When Co1 Fe1 Rh1 Si1 (space group No. 216) (-2% uniaxial strain along [001]) is calculated with DFT-PBEsol, the magnetization M is 1.17 μ_B/atom.
When In1 N5 Sc3 Y1 (space group No. 44) is calculated with DFT-HSE06 (remark: without LO-TO splitting), the maximum zone-center phonon frequency (no LO-TO splitting) is 641 cm-1.
We ran DFT-r2SCAN on SrAlInSnO6 (space group R3) (+2% biaxial strain in the (11-20) plane) and found that its cell parameter a is 5.380 Å, its length of lattice vector c is 18.07 Å, its mass per unit volume is 4.959 g/cm3, its mean NN distance is 2.042 Å, its shortest center-to-vertex distance in the In coordination polyhedron is 2.101 Å and its maximum first-shell In–neighbour separation r$_{max}$ is 2.287 Å.
When ordered BeSe$_{0.25}$Te$_{0.75}$ (space group No. 115) (at 2 GPa) is calculated with GFN1-xTB (tight binding), the cell volume per atom is 19.9 A^3/atom.
We ran DFT-r2SCAN on NaLiBe2P2 (space group P-3m1) and found that its theoretical E$_{g}$^dir is 2.455 eV.
When chalcopyrite AgTlSe$_{2}$ is calculated with BEEF-vdW, the min. optical phonon freq. at Γ (imag. as negative) is 21.27 cm-1.
We ran DFT-r2SCAN on Au2 Ta1 Ti5 (space group No. 115) and found that its e-ph resistivity at 300 K (I ∥ ab) is 28.97 μΩ-cm, its phonon-limited electrical resistivity ρ$_{c}$ at 300 K is 47.26 μΩ-cm, its λ is 0.290 and its electron mean free path at 300 K is 5.274 nm.
When Ga2 Se2 Te1 (space group No. 109) (-4.5% biaxial strain in the (110) plane) is calculated with PET-MAD-S 1.6 (machine-learned potential) (remark: without LO-TO splitting), the maximum zone-center phonon frequency (no LO-TO splitting) is 294 cm-1.
We ran HISS on Cu2 Ge1 O4 (space group No. 70) (+2% biaxial strain in the (110) plane) and found that its min. optical phonon freq. at Γ (imag. as negative) is 119.1 cm-1.
We ran DFT (LDA) on Au1 V2 (space group No. 12) and found that its density of states within about 0.2 eV of the Fermi energy is 1.008 states/eV per atom.
When Ba1 Mo1 O4 (scheelite, I41/a) is measured, the bulk modulus is 56 GPa (high-pressure synchrotron powder X-ray diffraction). When Ba1 Mo1 O4 (space group No. 63) is calculated with PET-OMat-S (machine-learned potential), the bulk modulus B$_{0}$ is 35 GPa.
When ordered In$_{0.5}$Al$_{0.5}$Se (space group No. 15) is calculated with DFT-PBEsol, the cell parameter a is 10.10 Å, the unit cell dimension b is 8.112 Å, the length of lattice vector c is 6.169 Å, the mass per unit volume is 4.949 g/cm3, the mean NN distance is 2.586 Å and the conventional-cell β is 127.3 °.
We ran DFT-HSE06 on Ba2 Bi1 La1 O6 (space group No. 12) (-4.5% uniaxial strain along [010]) (remark: without LO-TO splitting) and found that its maximum zone-center phonon frequency (no LO-TO splitting) is 686 cm-1.
We ran r²SCAN+SOC on ordered Sr$_{2}$As$_{0.5}$P$_{0.5}$ (space group No. 63) and found that its cell volume per atom is 32.0 A^3/atom.
When Ge8 Pb1 Si3 (space group No. 156) is calculated with MACE-MPA-0 (machine-learned potential), the cell volume per atom is 24.0 A^3/atom.
We ran PET-OMat-S (machine-learned potential) on La1 Lu2 Zn1 (space group No. 99) and found that its cell volume per atom is 28.0 A^3/atom.
When BaLaPd2As2 (space group P-3m1) is calculated with PET-OMat-S (machine-learned potential), the bulk modulus B$_{0}$ is 70 GPa.
When YPt (space group Cmcm) is calculated with SG4, the density of states within about 0.2 eV of the Fermi energy is 0.688 states/eV per atom, the Fermi-surface average of v$_{F}$ is 4.701 10⁵ m/s, the unscreened plasma energy averaged over polarisation directions is 4.965 eV and the ρ$_{0λ}$ averaged over transport directions is 11.47 10⁻¹⁶ Ω m².
When Ni2 Rh1 Sn1 (space group No. 123) is calculated with DFT-PBEsol, the density of states within about 0.2 eV of the Fermi energy is 1.071 states/eV per atom, the Fermi-surface average of v$_{F}$ is 2.134 10⁵ m/s, the spin polarization P close to the Fermi level is -19.19 %, the arithmetic mean of the Voigt and Reuss shear moduli is 84.60 GPa, the Young's modulus E in the Hill approximation is 222.6 GPa and the elastic constant C$_{11}$ is 288.4 GPa.
When YAlO3 (space group R32) is calculated with MS1 (remark: doubtful), the orientationally averaged effective hole mass (harmonic average) is 1.729 m0.
We ran r²SCAN+rVV10 on Nb2 Ru1 Ti2 (space group No. 166) and found that its cell volume per atom is 16.3 A^3/atom.
We ran DFT-r2SCAN on Be1 Se2 Zn1 (space group No. 160) and found that its ε(0) is 8.6.
We ran DFT-r2SCAN on Cd1 K1 Na1 S4 Sn1 (space group No. 82) and found that its mass per unit volume is 3.267 g/cm3, its mean NN distance is 2.568 Å, its cell parameter a is 7.008 Å, its length of lattice vector c is 8.722 Å, its mean bond length at the K site for 4-fold coordination is 3.210 Å and its mean bond length at the Na site for 4-fold coordination is 2.788 Å.
We ran DFT-PBEsol on ZnNiP (space group I4/mmm) and found that its density of states within about 0.2 eV of the Fermi energy is 0.239 states/eV per atom, its arithmetic mean of the Voigt and Reuss shear moduli is 61.62 GPa, its Young's modulus E in the Hill approximation is 161.8 GPa, its elastic constant C$_{11}$ is 223.2 GPa, its elastic constant C$_{12}$ is 86.75 GPa and its elastic constant C$_{13}$ is 99.06 GPa.
We ran HSE06+D3(BJ) on 1T-TiS2 (space group P-3m1) (-1% uniaxial strain along [11-20]) and found that its min. optical phonon freq. at Γ (imag. as negative) is 147.3 cm-1.
We ran vdW-DF-C09 on Ca1 Ga1 La1 Mg1 (space group No. 216) and found that its density of states within about 0.2 eV of the Fermi energy is 0.560 states/eV per atom and its Fermi-surface average of v$_{F}$ is 3.628 10⁵ m/s.
When Br1 Cl2 F4 I1 K4 (space group No. 38) (-4.5% biaxial strain in the (001) plane, other dimensions held) is calculated with ωB97X, the theoretical E$_{g}$^dir is 8.297 eV.
We ran DFT-PBEsol on B1 Mg1 N3 Sr2 (space group No. 123) and found that its orientationally averaged effective hole mass (harmonic average) is 0.892 m0, its arithmetic mean of the Voigt and Reuss shear moduli is 24.52 GPa, its Young's modulus E in the Hill approximation is 66.69 GPa, its elastic constant C$_{11}$ is 163.2 GPa and its elastic constant C$_{12}$ is 28.72 GPa.
We ran sX-LDA on Ge1 I4 Si3 Te4 (space group No. 1) and found that its theoretical E$_{g}$^dir is 1.048 eV.
We ran HSEsol on ordered Cs$_{0.5}$Rb$_{1.5}$Te (space group No. 115) and found that its theoretical E$_{g}$^dir is 2.620 eV, its orientationally averaged effective hole mass (harmonic average) is 1.897 m0, its arithmetic mean of the Voigt and Reuss shear moduli is 5.33 GPa, its Young's modulus E in the Hill approximation is 14.04 GPa, its elastic constant C$_{11}$ is 19.77 GPa and its elastic constant C$_{12}$ is 9.74 GPa.
When Al1 Cd3 Zn2 (space group No. 65) is calculated with HSE03 (remark: without LO-TO splitting), the maximum zone-center phonon frequency (no LO-TO splitting) is 186 cm-1.
When PtPd5As (space group P4/mmm) is calculated with DFT-HSE06 (remark: doubtful: it includes the strain energy of another functional's geometry), the ΔE$_{f}$ is -0.33 eV/atom.